DFT results

When a substitutional Al impurity at the Si site (site 2 of 3) in CSi7 (space group R3, #146) (1 in 28) is calculated with RPBE (remark: doubtful: it includes the strain energy of another functional's geometry), the energy of substitution is 0.50 eV.
When the (11-20) surface of In3GaN4 (space group R3m) (3.4 Å film) is calculated with DFT-PBEsol, the average nearest-neighbour interatomic distance is 1.966 angstrom, the film thickness (nucleus to nucleus) is 2.000 angstrom and the minimum atomic pair distance r_min is 1.837 angstrom.
We ran SevenNet-l3i5 (machine-learned potential) on a (110) slab of NiCu2 (space group Fm-3m, #225) (5.6 Å film) and found that its surface energy per unit area is 1.22 J/m^2.
We ran DFT-PBE on a (001) slab of ZrS2 (space group P2_1/c, #14) (12.4 Å film) and found that its theoretical band gap is 1.00 eV. Measurements on bulk ZrS2 (1T octahedral layered, P-3m1) find a band gap of 1.68 eV.
We ran DFT-PBE on CdI2-type PdTe2 (remark: doubtful: it includes the strain energy of another functional's geometry) and found that its ΔHf is -0.32 eV/atom. In experiments on it, the formation enthalpy is -75.75 kJ/mol, or -0.2617 eV/atom (298.15 K, solution calorimetry).
When the (010) surface of SnGeSi4 (space group Imm2) (18.0 Å film, hydrogen-capped) is calculated with DFT-PBEsol, the γ (relative to bulk and molecular H2) is 0.190 J/m^2.
When a (10-10) slab of Ce2ZrO6 (space group P-3m1, #164) (13.0 Å film) is calculated with DFT-PBEsol, the ionization potential is 5.41 eV.
When Li substituting for Cd in CdB4Sn (space group Pmmm) (1 in 4) is calculated with DFT (r2SCAN), the energy of substitution is -1.88 eV.
When TaNb3CN3 (space group P4mm, #99) is calculated with DFT-PBEsol, the theoretical band gap is 0.00 eV.
When TiCoCuAl (space group Pmm2, #25) is calculated with DFT (r2SCAN), the density of states within about 0.2 eV of the Fermi energy is 0.713 states/eV per atom and the average Fermi velocity is 3.306 10⁵ m/s.
We ran DFT-PBE on the (100) surface of HfZrC2 (space group P4/nmm) (4.9 Å film) and found that its vacuum work function is 3.57 eV.
We ran DFT-PBEsol on a (11-20) slab of HfZrN2 (space group P-6m2, #187) (7.9 Å film) (remark: doubtful: it includes the strain energy of another functional's geometry) and found that its surface energy per unit area is 2.81 J/m^2.
We ran RPBE on KNaSb2O6 (space group R3, #146) and found that its Hill-averaged shear modulus GH is 23.89 GPa, its isotropic Young's modulus in the Voigt–Reuss–Hill (VRH) scheme is 57.78 GPa, its maximum zone-centre phonon frequency ω_max of the modelled cell is 600.0 1/cm, its mixing energy relative to NaSbO3 and KSbO3 in the R-3 structure is 10.28 meV atom⁻¹, its VRH Poisson's ratio is 0.209 and its longitudinal acoustic velocity (polycrystalline average) is 4.012 km/s.
When Hf2ZrTiO8 (space group Cmmm, #65) is calculated with B3LYP, the theoretical largest energy gap near the Fermi level is 4.530 eV and the theoretical HOMO-LUMO gap is 4.530 eV.
When Cd3HgSTe2Se (space group Cm, #8) is calculated with PET-OMat-S+D3(BJ) (machine-learned potential), the vt (polycrystal) is 1.473 km/s and the θD^el is 157.6 K.
When Ni2GeSi (space group Pmn21) is calculated with DFT-PBEsol, the cell length a is 3.393 angstrom, the b lattice parameter is 5.234 angstrom, the lattice parameter c is 5.614 angstrom, the volumetric mass density is 7.265 g/cm^3, the average nearest-neighbour interatomic distance is 2.295 angstrom and the minimum atomic pair distance r_min is 2.256 angstrom.
We ran PBE+D3 on an ultrathin sheet of BN and found that its ionization potential is 5.91 eV.
When a (001) slab of pyrite-type PdAs2 (6.0 Å film) is calculated with DFT (r2SCAN), the ionization potential is 5.05 eV.
We ran DFT-PBE on a neutral Cu interstitial in Al3P2As (space group P3m1, #156) (24-atom cell, from the pure elements) and found that its formation energy is 1.79 eV.
When the (11-20) surface of ZnSiN2 (space group R3m) (7.6 Å film) is calculated with DFT-PBE (remark: doubtful: it includes the strain energy of another functional's geometry), the surface energy per unit area is 0.98 J/m^2.
When a (001) surface slab of Cu (about 7 Å thick, with Sn for the outermost Cu) is calculated with DFT-PBE, the density of states within about 0.2 eV of the Fermi energy is 0.283 states/eV per atom.
We ran optB86b-vdW on the (11-20) surface of RhCo (space group R-3m) (7.8 Å film) and found that its total magnetic moment per atom is 1.09 Bohr magnetons per atom.
When TaNbSe3 (space group P2_1/m, #11) is calculated with RPBE, the density of states within about 0.2 eV of the Fermi energy is 0.442 states/eV per atom.
When a neutral vacancy on the Sc sublattice (site 3 of 3) in Sc5GaN6 (space group P-3m1, #164) (48-atom cell, from the pure elements) is calculated with r2SCAN+D3(BJ)-ATM (remark: doubtful: it includes the strain energy of another functional's geometry), the formation energy is 10.61 eV.